DFT results

Mg3Sb2O8 [R-3m] by GGA-PBEsol -> volume 12.0 Å³ per atom
tetragonal Ca2HgP2 (calcium mercury phosphide) [I4/mmm, #139] by LAK -> volume 27.9 Å³ per atom
NiPd3Ag [C2/c] by HSE -> volume 15.1 Å³ per atom
Sc2RuIr [P4/mmm] by DFT-LDA -> volume 15.6 Å³ per atom
tetragonal Na2AlF5 (sodium aluminum fluoride) [P4/mmm, #123] by PET-MAD-S 1.6+D3(BJ) (machine-learned potential) -> volume 12.9 Å³ per atom
HfRu2In [P4/mmm] by mBEEF -> volume 16.1 Å³ per atom
monoclinic intermetallic IrRhPt10 [C2/m, #12], +4.5% biaxial strain in the (001) plane by r²SCAN -> volume 15.4 Å³ per atom
hexagonal V4InC2Sb [P-6m2, #187] by SevenNet-0 (machine-learned potential) -> volume 13.5 Å³ per atom
orthorhombic intermetallic Ti2NbIn [Cmmm, #65] by TM -> volume 18.0 Å³ per atom
Ag2TlGaSSe3 [P1] by DFT-LDA -> volume 24.8 Å³ per atom
tetragonal ScGaAlN3 (scandium gallium aluminum nitride) [I4mm, #107], at 16 GPa by GGA-PBEsol -> volume 9.2 Å³ per atom
orthorhombic ordered In0.75Al0.25P [Amm2, #38] by r²SCAN -> volume 24.3 Å³ per atom
tetragonal intermetallic ScCuAg [I4mm, #107] by r²SCAN -> volume 16.7 Å³ per atom
monoclinic CaPb2WO6 (calcium lead tungsten oxide) [C2/m, #12] by HSE -> volume 14.2 Å³ per atom
tetragonal YPt3P (yttrium platinum phosphide) [I4mm, #107] by r²SCAN -> volume 17.3 Å³ per atom
rhombohedral Rb4HgSb2 (rubidium mercury antimonide) [R-3m, #166] by r²SCAN -> volume 49.7 Å³ per atom
monoclinic In2GaAlAsSb3 [Cm, #8] by HSE -> volume 30.2 Å³ per atom
tetragonal intermetallic IrRhCu2 [P4mm, #99] by vdW-DF3-opt1 -> volume 12.8 Å³ per atom
trigonal PtTe2 (platinum telluride) [P-3m1, #164], +0.5% uniaxial strain along [11-20] by r2SCAN+SOC -> volume 26.3 Å³ per atom [experiment: unstrained PtTe2 (P-3m1): volume = 24.43 Å³/atom (diffraction)]
rhombohedral intermetallic Au3Al [R-3m, #166] by MACE-MPA-0 (machine-learned potential) -> volume 17.8 Å³ per atom
orthorhombic ordered Sn0.1Ge0.3Si0.6 [Imm2, #44], +3% biaxial strain in the (100) plane by r2SCAN+rVV10 -> volume 23.0 Å³ per atom
orthorhombic Ca2PF [Pmmn, #59] by GGA-PBEsol -> volume 20.7 Å³ per atom
tetragonal NaMg2AlS4 (sodium magnesium aluminum sulfide) [I-42m, #121], +2.4% biaxial strain in the (100) plane by r²SCAN -> volume 23.2 Å³ per atom
trigonal intermetallic Ta2CrRh9 [P-3m1, #164] by r²SCAN -> volume 14.2 Å³ per atom